| compound | space group | system | method | remark | calculated direct gap E_g,dir [eV] | measured |
|---|---|---|---|---|---|---|
| strontium monoxide (SrO) | Fm3̄m, cubic | using the BaO cell parameters | HSE06 | - | 3.933 | unstrained SrO (NaCl structure, Fm-3m): smallest direct gap 5.79 eV (2 K, at X) |
| cristobalite-type boron arsenate | - | - | PBE+D3 | - | 4.982 | - |
| Ga₂Bi₂SeS₃Te₂ | - | free-standing 2D crystal | PBE | - | 0.385 | - |
| O3-sodium cobalt oxide | - | - | TASK | - | 1.885 | - |
| tungsten molybdenum selenide (WMoSe₄) | P6̄m2, hexagonal | -1% biaxial strain parallel to (0001) | HSE06@PBE | - | 2.086 | unstrained WMoSe4 (alloy, P63/mmc): smallest direct gap 1.56 eV (optical absorption at room temperature) |
| rhombohedral AsI3 | R-3 | on the lattice of SbI3 | PBE+D3 | - | 2.119 | - |
| Cd4SSeTe2 | Pm | +2.4% biaxial strain in the (001) plane | r2SCAN | - | 0.382 | - |
| elemental selenium (Se) | P2₁/c, monoclinic | -0.5% biaxial strain parallel to (001) | PBEsol+D3(BJ) | - | 1.179 | unstrained Se (P21/c): optical gap 2.39 eV (10 K, optical transmission) |
| lithium hexafluoroaurate (LiAuF₆) | R3̄, rhombohedral | (0001) in-plane biaxial strain of +1.6%, no out-of-plane cell relaxation | PBEsol | - | 2.146 | - |
| rubidium tantalum oxide (Rb₃TaO₈) | I4̄2m, tetragonal | - | PBEsol | - | 3.395 | - |
| Ru4GeSi3 | R3 | +4.5% biaxial strain in the (11-20) plane, other dimensions held | HSEsol | doubtful: the step to a band edge, which was taken from another method's bands, may not hold here | 0.549 | - |
| tungsten molybdenum sulfide (W₂MoS₆) | - | free-standing 2D crystal | r2SCAN | - | 1.992 | - |
| Sb₂SeTe₂ | - | free-standing 2D crystal | PBE0@PBE | - | 1.770 | - |
| Mg3Hg3Se5S | Cm | +1.5% biaxial strain in the (001) plane, other dimensions held | HSE06@PBE | - | 1.038 | - |
| Ga4P3As | P-4m2 | -2.4% biaxial strain in the (001) plane | GW (G0W0@PBEsol) | - | 1.962 | - |
| WMoS4 | Pm | +1% biaxial strain in the (001) plane, other dimensions held | GW (G0W0@PBE) | - | 2.086 | unstrained WMoS4 (alloy, P63/mmc): smallest direct gap 1.85 eV (photoluminescence) |
| β-trisilicon tetranitride | - | uniaxial strain ∥ [11̄00]: +2%, transverse dimensions constant | GFN1-xTB (tight binding) | - | 4.971 | unstrained Si3N4 (c (cubic), Fd-3m): band gap 4.8 eV |
| scandium gallium oxide (ScGaO₃) | Cm, monoclinic | - | HSE06 | - | 4.510 | - |
| Ge3Si3N8 | C2 | -1.5% biaxial strain in the (001) plane | HSE06@PBE | - | 4.738 | - |
| Cu2In2S3Se | C2 | -1.5% biaxial strain in the (001) plane | HSE06 | - | 0.740 | CuInSe0.5S1.5 (alloy, I-42d): band gap 1.33 eV (film, 295 K, optical transmission) |
| rutile tin(IV) oxide | - | uniaxial strain ε = +1.5% along [100] | PBEsol | - | 0.992 | SnO2 (P42/mnm): band gap 3.6 eV (n-type) |
| HfZrGeTiO₈ | I4̄, tetragonal | - | PBEsol | - | 3.509 | - |
| Si2CGe | I-42d | +2% biaxial strain in the (001) plane | PBE0@PBE | - | 1.419 | - |
| orthorhombic plumbous fluoride | - | - | r2SCAN+SOC | - | 4.627 | PbF2 (Fm-3m): band gap 5.84 eV (298 K, reflectance) |
| Cs3Cl2Br | Immm | -1.2% uniaxial strain along [100] | HSE06 | - | 5.816 | - |
| GeSi₄C₅ | P3m1, trigonal | - | GFN1-xTB (tight binding) | - | 3.070 | - |
| indium aluminum antimonide (InAlSb₂) | R3m, rhombohedral | under 8 GPa pressure | GW (G0W0@PBE) | - | 1.711 | - |
| zircon-type scandium(III) phosphate | I4₁/amd, tetragonal | - | PBE | - | 4.834 | - |
| molybdenum(IV) selenide (MoSe₂) | - | free-standing 2D crystal | rev-vdW-DF2 | - | 1.467 | - |
| Co4GeSi3 | R3 | at 2.5 GPa | B3LYP | doubtful: the step to a band edge, which was taken from another method's bands, may not hold here | 0.594 | - |
| HfSrCO | R3m, rhombohedral | -2.4% biaxial strain parallel to (0001) | PBEsol | - | 0.449 | - |
| cubic yttrium sesquioxide | Ia3̄, cubic | (001) in-plane biaxial strain of -3%, no out-of-plane cell relaxation | HSE06@PBE | - | 6.055 | unstrained Y2O3 (Ia-3): band gap 5.5 eV |